When half-Heusler TiNiSn (F-43m) is calculated with r²SCAN, the hole effective mass (harmonic mean over directions) is 0.856 m0.

Experimentally, LuNiSb (F-43m) has a volume of 20.04 Å³/atom (diffraction). When half-Heusler LuNiSb (F-43m) is calculated with DFT-LDA, the volume per atom is 18.9 Å3/atom.

When K2WCl6 (Fm-3m) is calculated with GGA-PBEsol, the lowest q = 0 optical phonon frequency ν_opt (minus sign if imaginary) is 27.23 1/cm.

We ran GGA-PBEsol on NbMoN (P3m1) and found that its bulk resistivity at room temperature is 29.1 μΩ-cm.

Experimentally, SnO2 (P42/mnm) has a volume of 11.92 Å³/atom (diffraction). When rutile SnO2 is calculated with GGA-PBEsol, the volume per atom is 12.2 Å3/atom.

Measurements on ZnO (F-43m) find a band gap of 3.27 eV (zinc blende). We ran GW (G₀W₀@LDA) on B3 ZnO and found that its calculated smallest direct gap is 2.154 eV.

When LaGa2 (P6/mmm) is calculated with PET-OMAD-S (machine-learned potential) (remark: without LO-TO splitting), the highest Γ-point phonon frequency is 239 1/cm.

We ran GGA-PBEsol on ordered Ga0.5Al0.5P (P3m1) and found that its a is 3.847 Å, its length of lattice vector c is 6.332 Å, its theoretical density is 3.246 g/cm3 and its mean NN distance is 2.359 Å.

We ran PET-OMat-S (machine-learned potential) on GaAl2As2Sb (I-4m2) and found that its volume per atom is 25.8 Å3/atom.

When TiSiC2 (P-4m2) is calculated with AM05, the electron band mass is 0.50 m0.

We ran GGA-PBEsol on YCuO2 (R-3m) (fixed LaCuO2 cell) (remark: doubtful) and found that its electron band mass is 0.78 m0.

We ran SevenNet-0 (machine-learned potential) on W2TaC3 (P-6m2) and found that its formation energy per atom is -0.12 eV atom⁻¹.